First-principles data

formula & space group & system & method & remark & result & experiment \\
\hline
VSi4C5 & P3m1, #156 & - & PBE & - & net magnetic moment 0.1 μB per atom & - \\
cubic BaTiO3 & Pm-3m, #221 & [111] axis strained by +3%, remaining dimensions unchanged & PBEsol & - & mean distance to the nearest neighbour 2.167 Å; shortest distance from O to its first shell of neighbours 2.006 Å; longest distance from O to its first shell of neighbours 2.006 Å & - \\
Sb8Se3Te & P3m1, #156 & (0001) biaxial strain, ε = -1.2% & r2SCAN & - & energy relative to the unstrained cell 1.597 meV/atom; mean in-plane stress, positive in tension -0.843 GPa & - \\
fcc Pd & - & - & r2SCAN & - & density of states within about 0.2 eV of the Fermi level 2.060 states/eV per atom; mean Fermi velocity 2.928 10⁵ m/s & - \\
Pb4HfZrSn2O12 & Amm2, #38 & (100) biaxial strain, ε = +1% & PET-OMAD-S (machine-learned potential) & - & energy relative to the unstrained cell 2.206 meV/atom; mean in-plane stress, positive in tension 2.470 GPa & - \\
WMnO4 & Cmmm & - & LAK & doubtful: it includes the strain energy of another functional's geometry & formation energy -2.3 eV per atom & WMnO4 (monoclinic, P2/c): formation enthalpy = -1305 kJ/mol, or -2.254 eV/atom (298 K) \\
2H beta-GaSe & - & under 1 GPa & PBE+D3(BJ) & - & volume 24 Å³ per atom & GaSe (P63/mmc) at ambient pressure: volume = 24.13 Å³/atom (diffraction) \\
Cu3NbS2Te2 & Cmm2 & - & PET-OMat-S (machine-learned potential) & - & bulk modulus 65 GPa & - \\
Al2ZrO5 & Cmcm, #63 & +1.12% shear, axes [100] and [001] & r2SCAN & - & mean electron effective mass 1.50 electron masses & - \\
Li2AuGe & F-43m & at 3 GPa & PBEsol & - & density of states within about 0.2 eV of the Fermi level 0.245 states/eV per atom; mean Fermi velocity 10.07 10⁵ m/s & - \\
HfTaNbN3 & I4mm & - & PBEsol & - & density of states within about 0.2 eV of the Fermi level 0.347 states/eV per atom & - \\
CrNbAs2Cl2 & P2/m, #10 & - & LDA & doubtful: it includes the strain energy of another functional's geometry & formation energy -0.5 eV per atom & - \\
α-LiH2N & I-4 & at 4 GPa & PBEsol & - & volume 7 Å³ per atom & LiH2N (I-4) at ambient pressure: volume = 8.15 Å³/atom (diffraction) \\
Ge2SbGaTe5 & P3m1, #156 & (0001) biaxial strain, ε = -1.2% & LDA & - & calculated band gap 0.0 eV & - \\
Sr2ZrHfO6 & Pmm2, #25 & - & HSE06@PBE & - & calculated smallest direct gap 5.751 eV & - \\
TiAl & R-3m, #166 & - & PBE & - & volume 17 Å³ per atom & - \\
beta-tridymite SiO2 & - & +1.6% [0001] uniaxial strain & PBEsol & - & volume 17 Å³ per atom & unstrained SiO2 (P63/mmc): volume = 15.23 Å³/atom (diffraction) \\
Ti2CrN3 & C2/m & +3% shear strain between [010] and [001] & PBEsol & - & mean distance to the nearest neighbour 2.043 Å; shortest distance from Ti to its first shell of neighbours 2.037 Å; longest distance from Ti to its first shell of neighbours 2.121 Å & - \\
TiReS2Te2 & P3m1, #156 & - & rev-vdW-DF2 & - & density of states within about 0.2 eV of the Fermi level 0.895 states/eV per atom & - \\
Ta2AlN3 & P-6m2, #187 & under 4 GPa & LDA & - & density of states within about 0.2 eV of the Fermi level 0.034 states/eV per atom & - \\
NbN & Fm-3m & at 1.5 GPa & PBEsol & - & lattice constant a 4.365 Å; density 8.539 g/cm³; mean distance to the nearest neighbour 2.183 Å; shortest distance from N to its first shell of neighbours 2.183 Å; longest distance from N to its first shell of neighbours 2.183 Å; change in volume -0.441 % & NbN (NaCl type, Fm-3m) at ambient pressure: a = 4.37 Å; NbN (cubic, Fm-3m) at ambient pressure: density = 8.36 g/cm³ (theoretical density) \\
hcp Au & - & - & EAM (force field) & - & volume 17 Å³ per atom & volume = 17.77 Å³/atom (diffraction) \\
InGaO3 & R3c & - & MACE-MPA-0 (machine-learned potential) & - & shear modulus (Hill average) 71.66 GPa; Young's modulus (Hill average) 187.4 GPa; elastic constant C11 295.1 GPa; elastic constant C12 143.6 GPa; elastic constant C13 95.29 GPa; elastic constant C33 229.1 GPa & - \\
TiO2-II & - & +1% [001] uniaxial strain & PBEsol0 & - & calculated band gap 4.9 eV & TiO2 (Pbcn): band gap = 3.18 eV (powder, nanostructure, valence-loss EELS and UV-VIS diffuse reflectance) \\